Crystal & Space group & System & Method & Remark & Result & observed \\
\hline
hexagonal MoP & - & (10-10) face & r²SCAN & - & surface energy 2.29 J/m^2 & - \\
Bi5Ir2O12 & C2/m & - & PBEsol & - & modulus of rigidity (G) 49 GPa; elastic modulus 130 GPa & - \\
ZnAgLaAs₂ & P3m1, #156 & - & r²SCAN & - & volume per atom 22.8 Å3/atom & - \\
In₂BaGe₂ & P-3m1, #164 & - & r²SCAN & - & formation energy per atom -0.45 eV/atom & - \\
Bi₂Ba₄O₉ & P-1, #2 & - & r²SCAN & - & volume per atom 17.5 Å3/atom & - \\
CuCoMnGe₂ & Pmma, #51 & (0 0 1) face & PBEsol & - & surface energy 1.75 J/m^2 & - \\
sulvanite-type TaCu₃Te₄ & - & - & r2SCAN+rVV10 & - & B0 38 GPa & - \\
PtZnTeO₆ & P-31c, #163 & - & r2SCAN+rVV10 & - & volume per atom 11.2 Å3/atom & - \\
body-centered cubic V & - & - & r²SCAN & - & volume per atom 13.3 Å3/atom & volume = 13.94 Å³/atom (diffraction) \\
BaPtF6 & R-3 & - & derived from G₀W₀@HSE06 & - & ΔEg (G₀W₀ − HSE06) 2.50 eV & - \\
TaCuS₃ & Pnma, #62 & - & HSE06+D3 & - & magnetic moment 0.00 μB per atom & - \\
CaCuBi & P63/mmc & (10-12) surface & r²SCAN & - & E_vac − EF 3.47 eV & - \\
V₂HfO₆ & C2/m, #12 & - & HSE06 & the magnetic order is undecided & magnetic moment 0.00 μB per atom & - \\
MgCuP₂O₇ & P-1, #2 & - & r2SCAN+U & - & formation energy per atom -2.40 eV/atom & - \\
Cu₂Si & P-62m, #189 & - & r²SCAN & - & modulus of rigidity (G) 43 GPa; elastic modulus 117 GPa & - \\
Cs₂Se₃ & Cmc2₁, #36 & - & r2SCAN+rVV10 & - & formation energy per atom -1.01 eV/atom & - \\
NbCu₆O₈ & I422, #97 & - & r²SCAN & - & volume per atom 12.7 Å3/atom & - \\
Mo₃Si₄ & I4/mmm, #139 & (1 1 0) face & r²SCAN & - & surface energy 1.66 J/m^2 & - \\
WTiP₂ & Imm2, #44 & (1 0 5) face & r²SCAN & - & surface energy 2.20 J/m^2 & - \\
KLiS & P4/nmm & - & HSE06 & - & calculated energy gap 4.26 eV & - \\
SrCaAl4O8 & Imm2 & - & r²SCAN & - & formation energy per atom -3.32 eV/atom & - \\
Hf3Te4 & P63/m & - & r²SCAN & - & B0 53 GPa & - \\
Sn₂K₂Se₅ & C2/c, #15 & - & r2SCAN+rVV10 & - & volume per atom 29.6 Å3/atom & - \\
Ni₂MgHoAs₂ & P6₃/mmc, #194 & - & r²SCAN & - & modulus of rigidity (G) 55 GPa; elastic modulus 141 GPa & - \\
NiLa₂ & Pnma, #62 & - & r²SCAN & - & magnetic moment 0.00 μB per atom & - \\
MnZn₄Se₅ & Cm, #8 & (5 1 0) face & r²SCAN & - & surface energy 0.44 J/m^2 & - \\
Sr₂TeF₂ & P-3m1, #164 & - & r²SCAN & - & modulus of rigidity (G) 26 GPa; elastic modulus 65 GPa & - \\
BiCa₂F & Cmcm, #63 & - & G₀W₀@HSE06 & - & smallest direct quasiparticle gap from G0W0 on top of HSE06 1.51 eV; smallest vertical gap relative to the band gap Eg, both from HSE06-based G₀W₀ 0.00 eV & - \\
rock salt SrTe & Fm-3m, #225 & - & r2SCAN+rVV10 & - & modulus of rigidity (G) 23 GPa; elastic modulus 58 GPa & - \\
Be₂MgTe₃ & Cc, #9 & - & r2SCAN+rVV10 & - & formation energy per atom -0.61 eV/atom & - \\
CoCaSi₂O₆ & C2/c, #15 & - & r2SCAN+U & - & B0 119 GPa & - \\
Mg4MnTe4Se & Cm & - & HSE06 & - & magnetic moment 0.00 μB per atom & - \\